DFT results

1. cubic Ta-Cr compound TaCr₂ (Fd-3m), Mo at the Ta position, x_Mo = 12.5%: r2SCAN unit cell dimension a 6.878 angstrom, ⟨d⟩ from the doped site to its 16 NNs 2.879 angstrom, lattice volume change on a per-atom basis -0.669 %
2. tetragonal As₂SiSr (I-42d), (110) slab, 5.0-Å-thick slab: N12-SX theoretical band gap 1.80 eV
3. trigonal AsCNbTi (P-3m1), (11-20) slab, 6.5-Å-thick slab: HSE06 theoretical band gap 0.00 eV
4. Y-Ni-In compound Y₂NiIn, thin (110)-oriented layer, approximately 7 Å thick, indexed in the ordered unit cell, with Ga on the outermost In sites: HSE06 work function φ 3.21 eV
5. cubic BaNiO₆SrU (F-43m): r2SCAN (remark: doubtful: the cell and its end members may not have kept one structure) energy relative to the composition-weighted average of Ba₂UNiO₆ and Sr₂UNiO₆ in their Fm-3m forms 4.843 meV/atom
6. B4 MgS, (11-20) slab, 6.0-Å-thick slab: HSE06 theoretical band gap 4.28 eV
7. 4H-I₂Pb (P6₃mc), Bi at the Pb position, x_Bi = 25%: LDA (remark: doubtful) total spin magnetic moment of the cell 0.112 μB, largest local magnetic moment (spin contribution) 0.067 μB
8. hexagonal C₂HfSi (P6₃mc), Al at the Si position (site 1 of 2), x_Al = 25%: PBEsol theoretical largest gap near EF 0.332 eV, theoretical occupied-unoccupied gap 0.000 eV
9. orthorhombic chromium palladium arsenide CrPdAs (Pnma): mBEEF magnetic moment 1.07 μB per atom
10. triclinic As₂BiS₄ (P1), Ge at the As position (site 4 of 4), 1-in-8 replacement: rev-vdW-DF2 (remark: doubtful: it includes the strain energy of another functional's geometry) energy of substitution 0.26 eV
11. monoclinic potassium thallium oxide KTlO (C2/m), (010) slab, 7.2-Å-thick slab: HSE06 surface energy per unit area 0.23 J m-2
12. monoclinic Nb-W-Mo compound NbW₅Mo₂ (C2/m), neutral W vacancy (next to 2 Nb and 6 W), 24-atom supercell, referenced to the pure elements: PET-OMat-S (machine-learned potential) E_f 3.75 eV
13. SrMg2InGe (I4mm): PET-OMat-S (machine-learned potential) second-order elastic constant C44 30.63 GPa, ν_VRH 0.223, polycrystalline longitudinal sound velocity 4.220 km/s, polycrystalline shear wave velocity 2.519 km/s, elastic-constant Debye temperature TD 279.8 K
14. orthorhombic Nb-Ru-Cu-Al compound NbRu₄CuAl₄ (Amm2): HSEsol average DOS within approximately ±0.4 eV of the Fermi level 0.215 states/eV per atom
15. triclinic As₃NO₂Si₄ (P1): SevenNet-0 (machine-learned potential) E_f -0.78 eV per atom
16. trigonal Sc-Pd-Ga compound Sc₃PdGa₅ (P31m): r2SCAN average DOS within approximately ±0.4 eV of the Fermi level 0.264 states/eV per atom
17. In4Ga2Te3Se3 (P3m1), neutral Ga-on-Se antisite (site 2 of 3), 36-atom cell: r²SCAN+rVV10 theoretical largest gap near EF 0.521 eV, theoretical occupied-unoccupied gap 0.000 eV
18. rhombohedral Mg-Ni-Au compound Mg₄NiAu₂ (R-3m): r²SCAN+rVV10 average DOS within approximately ±0.2 eV of the Fermi level 0.337 states/eV per atom
19. cubic potassium tungsten sulfide K₃WS₄ (I-43m), (001) slab, 15.2-Å-thick slab: r²SCAN+SOC work function φ 3.17 eV
20. TiO2-II (Pbcn), (110) surface, 3.5 Å film: r²SCAN+rVV10 theoretical band gap 3.63 eV; vs experiment: TiO2 (Pbcn): band gap = 3.18 eV (powder, nanostructure, valence-loss EELS and UV-VIS diffuse reflectance)
21. rhombohedral Cr₃Cu₂SbSe₈ (R-3m), neutral Se vacancy (next to 2 Cr, 1 Cu and 1 Sb), 28-atom host supercell: PBEsol average DOS within approximately ±0.4 eV of the Fermi level 0.333 states/eV per atom, spin polarisation near the Fermi level 55.61 %, total spin magnetic moment of the cell 16.2 μB, largest local magnetic moment (spin contribution) 2.808 μB
22. hexagonal Nb-Au compound NbAu₂ (P6/mmm), Pb at the Au position, 1-in-18 replacement: r2SCAN (remark: doubtful) energy of substitution 2.06 eV
23. orthorhombic AsNb₈P₇ (Cmm2): OFR2 average DOS within approximately ±0.4 eV of the Fermi level 0.276 states/eV per atom
24. RbLaSe2 (R-3m): PBEsol theoretical largest gap near EF 2.179 eV, theoretical occupied-unoccupied gap 2.179 eV
25. cubic tungsten ruthenium germanide WRuGe₂ (Fm-3m): HSEsol+SOC theoretical band gap 0.00 eV
26. triclinic magnesium cadmium mercury telluride MgCd₅HgTe₇ (P1), As at the Te position (site 5 of 7), 1-in-14 replacement: HSE06 (remark: doubtful: it includes the strain energy of another functional's geometry) energy of substitution 1.94 eV
27. Ti2Pd2Ag (P4/mbm), (100) surface, 11.1 Å film: HISS work function φ 3.97 eV
28. orthorhombic zirconium rhodium phosphide ZrRhP (Pnma), Au at the Rh position, 1-in-8 replacement: PBEsol energy of substitution 2.26 eV
29. La6NbO12 (R-3), Ca substituting for La, 1 in 12: HSE06 (remark: doubtful: the run may have ended in a false, metastable or unconverged electronic or spin state) average DOS within approximately ±0.4 eV of the Fermi level 0.664 states/eV per atom
30. trigonal Ir-Sn compound IrSn (P-3m1), Be at the Ir position, 1-in-18 replacement: BEEF-vdW average DOS within approximately ±0.4 eV of the Fermi level 0.445 states/eV per atom
31. MnRu5 (P2/m): PBEsol average DOS within approximately ±0.4 eV of the Fermi level 1.113 states/eV per atom, spin polarisation near the Fermi level 1.12 %, largest local magnetic moment (spin contribution) 1.618 μB
32. Pt2NiCuAl2 (R3m), neutral H interstitial, 24-atom cell, from the pure elements: r²SCAN+SOC (remark: doubtful: it includes the strain energy of another functional's geometry) E_f 0.13 eV